First-principles data

| Crystal | Space group | Theory | Remark | Result | experiment |
|---|---|---|---|---|---|
| Bi2Se2S | Pnma | hybrid DFT (HSE06) | - | calculated band gap 1.56 eV | - |
| thallium chloride | P4/nmm | r2SCAN+rVV10 | - | calculated band gap 2.88 eV | TlCl (Pm-3m): band gap = 3.2 eV (single crystal, luminescence excitation spectra) |
| barium iron oxide (Ba6Fe2O9) | Cmmm | r2SCAN+U | - | density 5.98 g/cm³; energy above competing phases 8 meV/atom | - |
| HfONH | Pnma | hybrid DFT (HSE06) | - | calculated band gap 3.85 eV | - |
| intermetallic V2WRu | Fm-3m | DFT (r2SCAN) | - | bulk modulus 268 GPa | - |
| cesium gold iodide (Cs4Au3I13) | Im-3 | DFT (PBEsol) | - | energy of formation -0.70 eV/atom | - |
| copper gold sulfide (CuAu3S2) | C2/c | DFT (r2SCAN) | - | volume 23.1 Å³/atom | - |
| brownmillerite Sr2In2O5 | Ima2 | hybrid DFT (HSE06) | - | calculated least direct gap 2.30 eV | - |
| intermetallic MgRuSn4 | I4/mcm | DFT (PBE) | - | density 7.48 g/cm³; energy above competing phases -42 meV/atom; cohesive energy 3.68 eV/atom; states at Fermi level 0.25 per eV per atom | - |
| Cs2SrCaBi2 | Pccm | hybrid DFT (HSE06) | - | calculated band gap 1.48 eV | - |
| CrP2O6 | I4122 | DFT (PBE) | - | density 1.32 g/cm³; energy above competing phases 67 meV/atom; cohesive energy 5.27 eV/atom | - |
| DyH2 | Fm-3m | DFT (PBE) | 4f moments left out | net moment 0.00 μB/atom | - |
| CsCr5Te4S4 | C2/m | DFT (PBE) | - | energy of formation -0.56 eV/atom | - |
| NaCrGe2S6 | C2/c | DFT (PBE) | - | energy of formation -0.50 eV/atom | - |
| LiMgMn2Te4 | I-4 | DFT (r2SCAN) | - | largest atomic moment 4.28 μB; magnetisation 0.41 T; size of the spin polarisation at Fermi level 100 %; lead of parallel spins over the best other order 37 meV per magnetic atom | - |
| silver thallium phosphide (Ag3Tl3P2) | R-3m | r2SCAN+rVV10 | - | energy of formation 0.09 eV/atom | - |
| cesium potassium scandium fluoride (Cs2KScF6) | Fm-3m | r2SCAN0 | - | energy of formation -3.67 eV/atom | - |
| NiSiO3 | R-3 | r2SCAN+U | - | net moment 0.00 μB/atom | - |
| intermetallic Cs2Pd3Bi7 | P6mm | DFT (r2SCAN) | - | density 7.85 g/cm³; energy above competing phases 15 meV/atom; cohesive energy 2.79 eV/atom; states at Fermi level 0.31 per eV per atom | - |
| Pt6S5Br2 | I-4m2 | DFT (r2SCAN) | - | electronic permittivity by r2SCAN 10.04 | - |
| gadolinium magnesium phosphide (GdMg2P2) | P-3m1 | DFT (r2SCAN) | - | volume 20.8 Å³/atom | - |
| ordered Ba0.5Ca1.5SiO4 | P-3 | hybrid DFT (HSE06) | - | calculated least direct gap 6.61 eV | - |
| manganese gallium selenide | I-4 | DFT (r2SCAN) | - | largest atomic moment 4.30 μB; magnetisation 0.00 T | ordered moment = 4.8 μB (for Mn, neutron powder diffraction at 4.2 and 3 K) |
| thorium nitride chloride | P4/nmm | hybrid DFT (HSE06) | - | calculated least direct gap 3.96 eV | - |